Calculated properties

According to SG4, rock-salt GaP (Fm-3m) has a mean atomic volume of 16.3 Å3/atom. Experimentally, GaP (F-43m) has a volume of 20.24 Å³/atom (diffraction).
At the r2SCAN meta-GGA level, NbWCu2Al4 (C222) (P-4m2 order) shows a mean atomic volume of 14.6 Å3/atom.
According to LDA+U, rhombohedral CsUF₆ (cesium hexafluorouranate(V)) (#148) has a mean atomic volume of 17.1 Å3/atom. Experimentally, it has a volume of 19.58 Å³/atom (diffraction).
According to vdW-DF2, monoclinic ReW₂S₄Se₂ (#8) has a mean atomic volume of 21.4 Å3/atom.
According to r2SCAN meta-GGA, orthorhombic NbTiSi₄ (#22) (uniaxial [010] strain of -2.4%) has a mean atomic volume of 14.0 Å3/atom.
According to PET-OMat-S+D3(BJ) (machine-learned potential), monoclinic PbGe₃O₈ (#12) has a mean atomic volume of 10.7 Å3/atom.
At the r2SCAN meta-GGA level, hexagonal RuMnGe (#194) (remark: doubtful) shows a mean atomic volume of 14.1 Å3/atom.
According to OFR2, orthorhombic SnCdTlKTe₄ (#23) has a mean atomic volume of 32.5 Å3/atom.
At the DFT (PBEsol) level, monoclinic AgLa₂As₂O (#12) (uniaxial [001] strain of +1.6%) shows a mean atomic volume of 21.7 Å3/atom.
According to SevenNet-l3i5 (machine-learned potential), tetragonal TaGaCa₂O₆ (#87) has a mean atomic volume of 11.9 Å3/atom.
At the MACE-MPA-0 (machine-learned potential) level, IrBiO4 (C2/c) shows a mean atomic volume of 12.9 Å3/atom.
At the SevenNet-l3i5 (machine-learned potential) level, cubic CoRb₃H₆ (#225) (+1.2% biaxial strain parallel to (111)) shows a mean atomic volume of 16.6 Å3/atom.